With MACE-MPA-0 (machine-learned potential), we obtain for BeCd5S3Te3 (#8) an E_f of -0.53 eV atom⁻¹. Calculations on Al2Ru (#225) (at the lattice parameters of PtAl2) with HSE06 yield a D(E) averaged from about 0.2 eV below to about 0.2 eV above E_F of 0.351 states/eV per atom and a mean Fermi velocity ⟨v_F⟩ of 9.370 10⁵ m/s. With PBEsol, we obtain for CrMn2Pd (#225) (remark: doubtful) a V/N of 13.1 Å3/atom. Calculations on CoCr (#187) with r2SCAN yield a density of 8.728 g/cm³, a mean nearest-neighbour (NN) spacing of 2.457 angstrom, a lattice parameter a of 2.467 angstrom, a c lattice constant of 4.005 angstrom and a smallest separation between any cobalt atom and another atom of 2.457 angstrom. Calculations on AsCaS3 (#148) with HSE06+D3(BJ) yield a calculated smallest valence-to-conduction band gap at the same k-point of 3.190 eV. With PBEsol, we obtain for InNi (#65) (9 GPa) a D(E) averaged from about 0.4 eV below to about 0.4 eV above E_F of 0.454 states/eV per atom. Calculations on CF2Sc2 (#166) with SevenNet-l3i5+D3(BJ) (machine-learned potential) yield a V/N of 12.7 Å3/atom. With PBEsol, we obtain for Ba2OPSbZn2 (#8) a hole effective mass (harmonic mean over directions) of 0.232 m_e. Calculations on UPtSn (P-62m) (+1.5% uniaxial strain along [1-100]) with PBEsol yield a D(E) averaged from about 0.2 eV below to about 0.2 eV above E_F of 2.449 states/eV per atom, a spin polarisation near the Fermi level of 73.99 %, a highest spin magnetic moment among all atomic sites of 2.250 μB, an energy relative to the unstrained structure of 1.071 meV/atom and a uniaxial stress σ (positive in tension) of 0.954 GPa. With rev-vdW-DF2, we obtain for hafnium(IV) sulfide (#194) a relative energy E_rel (reference: Fd-3m structure) of 208.7 meV/atom. With PET-OMat-S (machine-learned potential), we obtain for FK3Se (#221) (at the lattice parameters of K3TeF) an arithmetic mean of the Voigt and Reuss shear moduli of 10.42 GPa, a Hill-averaged Young's modulus of 25.34 GPa, a c11 of 32.69 GPa, a c12 of 5.97 GPa, a c44 of 8.81 GPa and a VRH Poisson's ratio of 0.216. Calculations on molybdenum(III) chloride (#221) (1.5 GPa) with MS-PBEl yield a V/N of 27.0 Å3/atom. In experiments on MoCl3 (C2/c) at ambient pressure, the volume is 22.32 Å³/atom (diffraction). Calculations on C6H6BrNO (P21) with SevenNet-l3i5+D3(BJ) (machine-learned potential) yield a V/N of 10.4 Å3/atom. Measurements on it find a volume of 11.13 Å³/atom (293 K, diffraction). Calculations on LaZnSi2 (P21/m) with BEEF-vdW yield a D(E) averaged from about 0.2 eV below to about 0.2 eV above E_F of 0.373 states/eV per atom. Calculations on a 2D sheet of Ga2InSe2Te with SCAN (remark: doubtful) yield an electron affinity of 3.90 eV. With SevenNet-l3i5 (machine-learned potential), we obtain for Cu2Ir3Ru (#99) a softest optical mode frequency at q = 0 (negative if unstable) of 64.46 1/cm. With ωB97X, we obtain for CBr3F3Ge (C2/m) (at 3 GPa) a calculated energy band gap of 9.58 eV. With LDA, we obtain for Br6CdCrK (#149) (remark: doubtful) a hole effective mass (harmonic mean over directions) of 3.541 m_e. With SCAN+rVV10, we obtain for C3H12AlN (R3m) (on the lattice of C3H12GaN) (remark: doubtful) a hole effective mass (harmonic mean over directions) of 3.120 m_e. With HSE06, we obtain for AgK5O2Te (#123) a calculated smallest valence-to-conduction band gap at the same k-point of 2.786 eV, a hole effective mass (harmonic mean over directions) of 1.490 m_e, an arithmetic mean of the Voigt and Reuss shear moduli of 10.74 GPa, a Hill-averaged Young's modulus of 27.95 GPa, a c11 of 42.07 GPa and a c12 of 8.94 GPa. Calculations on Co2IrMoSi5 (#8) with PBEsol yield a D(E) averaged from about 0.2 eV below to about 0.2 eV above E_F of 0.339 states/eV per atom. With DD-RSH-CAM, we obtain for MgTa2O6 (P42/mnm) (-1.5% uniaxial strain along [110]) a calculated smallest valence-to-conduction band gap at the same k-point of 5.554 eV. As measured, unstrained MgTa2O6 (P42/mnm) has a band gap of 4.28 eV (absorption edge in optical transmission). With PBEsol, we obtain for CGaMnTi (#187) a V/N of 11.8 Å3/atom. Calculations on ordered Sc1.5In0.5N (#194) with PET-OMat-S (machine-learned potential) (remark: without LO-TO splitting) yield a maximum zone-center phonon frequency (no LO-TO splitting) of 529 1/cm. Calculations on CsCl-type strontium monotelluride (#221) (2 GPa) with PET-MAD-S 1.6 (machine-learned potential) yield a V/N of 32.1 Å3/atom. With revPBE0, we obtain for potassium monouranate (#65) a calculated smallest valence-to-conduction band gap at the same k-point of 4.890 eV, an arithmetic mean of the Voigt and Reuss shear moduli of 21.05 GPa, a Hill-averaged Young's modulus of 52.74 GPa, a VRH Poisson's ratio of 0.253, a longitudinal wave velocity of the polycrystalline aggregate of 3.945 km/s and an isotropic aggregate V_S of 2.269 km/s. Calculations on ordered CaAl1.5Ga2.5 (#6) with HSE06 yield a D(E) averaged from about 0.2 eV below to about 0.2 eV above E_F of 0.150 states/eV per atom. With r2SCAN, we obtain for RbSc2Te4Tl (#187) an incompressibility of 34 GPa. Calculations on plutonium antimonide (#221) with TM yield an E_f of -0.84 eV atom⁻¹. Measurements on PuSb (Fm-3m) find a formation enthalpy of -150 kJ/mol (298 K). Calculations on Zr2Ru3CoSi2Ge (Amm2) with HSEsol yield a calculated energy band gap of 0.00 eV. Calculations on Al4CaIrSi2 (#123) ([100], [001] shear strain component = +3.6%) with HSE06 yield a calculated energy band gap of 0.00 eV. Calculations on Al3RuTa2 (#194) with MACE-MPA-0 (machine-learned potential) yield a softest optical mode frequency at q = 0 (negative if unstable) of 75.99 1/cm.